At the r2SCAN level, ordered SnS1.5Te0.25Se0.25 (R3m) shows a bulk modulus B of 42 GPa.
At the SevenNet-l3i5 (machine-learned potential) level, YScAl2O6 (R3) shows a bulk modulus B of 175 GPa.
According to PET-MAD-S 1.6+D3(BJ) (machine-learned potential), Sn2NBr (Pmn21) has a bulk modulus B of 28 GPa.
At the PET-OMAD-S (machine-learned potential) level, GaAlSeS2 (Cm) shows a bulk modulus B of 68 GPa.
According to rVV10, Sc2Ge2Se5 (P-3m1) has a bulk modulus B of 42 GPa.
According to MACE-MPA-0 (machine-learned potential), Pd3Ni (C2/c) has a bulk modulus B of 160 GPa.
According to PET-OMAD-S (machine-learned potential), Hf6C5 (C2/m) has a bulk modulus B of 198 GPa.
According to PBE, L12 Ag3Au (Pm-3m) has a bulk modulus B of 97 GPa.
According to MACE-MPA-0 (machine-learned potential), Pt has a bulk modulus B of 250 GPa. In the lab, it shows a bulk modulus of 278 GPa.
According to PBE, B1 GaAs has a bulk modulus B of 71 GPa. Experiment gives GaAs (F-43m) a bulk modulus of 75.5 GPa.
According to PBEsol, ordered LiGaSi0.75Ge0.25 (P-43m) has a bulk modulus B of 62 GPa.
According to PET-OMat-S (machine-learned potential), Ru4Cu3Al3 (C2/m) has a bulk modulus B of 180 GPa.